Benchmark for C8H6Br2Cl2CuN4 (P21/c)

Volume: calculated: r2SCAN+rVV10 13.15 Å³/atom | measured: 13.50 Å³/atom (130 K, diffraction)